Task: estimate the r2SCAN result for LiCa2RuO6 in I4/m, no. 87.
Answer: cell parameter a 5.275 Å, cell parameter along the c axis 7.896 Å, crystal density 4.296 g/cm3, ⟨dNN⟩ 1.991 Å, minimum first-shell coordination distance d_min of Ca 2.399 Å and largest Ca–ligand distance in the first coordination shell 2.638 Å

Q: What does HSE06+D3 give for CF4 in Cmc21 (at 2 GPa)?
A: The cell parameter a is 7.038 Å, the b-axis length is 7.446 Å, the cell parameter along the c axis is 4.404 Å, the crystal density is 2.533 g/cm3, the ⟨dNN⟩ is 1.323 Å and the minimum first-shell coordination distance d_min of C is 1.321 Å.

Task: estimate the r2SCAN result for AgCu2Cl4 in P-42m.
Answer: cell parameter a 5.229 Å, cell parameter along the c axis 5.988 Å, crystal density 3.822 g/cm3, ⟨dNN⟩ 2.321 Å, minimum first-shell coordination distance d_min of Cl 2.282 Å and largest Cl–ligand distance in the first coordination shell 2.552 Å

Task: estimate the HSE06+D3 result for C8H4N2 in P2_1/c, no. 14 (pressure: 2 GPa).
Answer: cell parameter a 3.680 Å, b-axis length 6.956 Å, cell parameter along the c axis 11.24 Å, crystal density 1.508 g/cm3, ⟨dNN⟩ 1.145 Å and minimum first-shell coordination distance d_min of H 1.078 Å
As measured, C8H4N2 (P21/c) has a = 3.868, b = 7.08, c = 12.127 Å (single crystal, 293 K, single-crystal diffraction, on the paper's own axes).

Q: What does r2SCAN give for Fe9Mo3Co2 in Amm2, no. 38 (remark: doubtful)?
A: The cell parameter a is 4.137 Å, the b-axis length is 4.137 Å, the cell parameter along the c axis is 20.34 Å, the crystal density is 8.667 g/cm3, the ⟨dNN⟩ is 2.510 Å and the minimum first-shell coordination distance d_min of Mo is 2.518 Å.

Task: estimate the PBE result for tetragonal BaFe2As2 in I4/mmm.
Answer: cell parameter a 3.984 Å and cell parameter along the c axis 12.70 Å
In experiments on it, a = 3.96, c = 12.99 Å (tetragonal, 298 K).

Task: estimate the r2SCAN result for WAlO4 in Immm, no. 71 (remark: doubtful: the cells may differ in a second way, such as a distortion that only some of them made, so their differences needn't come from the stated change).
Answer: cell parameter a 6.464 Å, b-axis length 6.519 Å, cell parameter along the c axis 11.60 Å, ⟨dNN⟩ 1.916 Å, minimum first-shell coordination distance d_min of W 1.889 Å and largest W–ligand distance in the first coordination shell 2.008 Å

Q: What does r2SCAN+D3(BJ) give for HfTaSnSe6 in Cm, no. 8 (pressure: 3 GPa)?
A: The cell parameter a is 13.45 Å, the b-axis length is 3.631 Å, the cell parameter along the c axis is 8.718 Å, the crystal density is 7.627 g/cm3, the ⟨dNN⟩ is 2.607 Å and the minimum first-shell coordination distance d_min of Ta is 2.555 Å.

Q: What does PBEsol give for barium bismuthate (BaBiO3) in P-1, no. 2?
A: The cell parameter a is 6.117 Å, the b-axis length is 6.119 Å, the cell parameter along the c axis is 6.148 Å, the crystal density is 7.992 g/cm3 and the ⟨dNN⟩ is 2.257 Å.
As measured, BaBiO3 (orthorhombic) has a density of 7.88 g/cm³.

Q: What does HSE06 give for MgCdHg4S6 in Cm?
A: The cell parameter a is 7.199 Å, the b-axis length is 12.47 Å, the cell parameter along the c axis is 6.787 Å, the crystal density is 6.167 g/cm3, the ⟨dNN⟩ is 2.515 Å and the β angle of the conventional unit cell is 90.01 °.

Q: What does PBEsol give for MnPdNiGa in I-4m2, no. 119 (under biaxial strain of -1% in the (001) plane)?
A: The cell parameter a is 3.777 Å, the cell parameter along the c axis is 7.170 Å, the crystal density is 9.410 g/cm3, the ⟨dNN⟩ is 2.604 Å, the minimum first-shell coordination distance d_min of Ga is 2.604 Å and the largest Ga–ligand distance in the first coordination shell is 2.671 Å.

Q: What does r2SCAN+rVV10 give for Si9C7 in R3m, no. 160 (pressure: 0.5 GPa)?
A: The cell parameter a is 2.819 Å, the cell parameter along the c axis is 79.28 Å, the crystal density is 3.075 g/cm3, the ⟨dNN⟩ is 1.879 Å, the minimum first-shell coordination distance d_min of Si is 1.771 Å and the largest Si–ligand distance in the first coordination shell is 3.027 Å.

Q: What does r2SCAN give for Zr2RuPt3Si4 in P-4m2, no. 115 (pressure: 5 GPa)?
A: The cell parameter a is 3.884 Å, the cell parameter along the c axis is 10.36 Å, the crystal density is 10.43 g/cm3, the ⟨dNN⟩ is 2.477 Å, the minimum first-shell coordination distance d_min of Zr is 2.893 Å and the largest Zr–ligand distance in the first coordination shell is 3.097 Å.

Task: estimate the r2SCAN+D3(BJ) result for HfZrTiS3Se3 in Cm, no. 8.
Answer: cell parameter a 18.86 Å, b-axis length 3.636 Å, cell parameter along the c axis 5.971 Å, crystal density 5.277 g/cm3, ⟨dNN⟩ 2.524 Å and β angle of the conventional unit cell 90.09 °

Q: What does r2SCAN give for stannite Cu2HgSnSe4 in I-42m?
A: The cell parameter a is 5.868 Å, the cell parameter along the c axis is 11.48 Å, the crystal density is 6.402 g/cm3, the ⟨dNN⟩ is 2.474 Å, the minimum first-shell coordination distance d_min of Cu is 2.419 Å and the largest Cu–ligand distance in the first coordination shell is 2.419 Å.
In experiments on it, a = 5.818, c = 11.48 Å (stannite, 300 K) and the density is 6.514 g/cm³ (tetragonal, calculated from X-ray lattice parameters).

Q: What does PBEsol give for MnPd6In in I4mm, no. 107?
A: The cell parameter a is 3.935 Å, the cell parameter along the c axis is 15.51 Å, the crystal density is 11.18 g/cm3 and the ⟨dNN⟩ is 2.729 Å.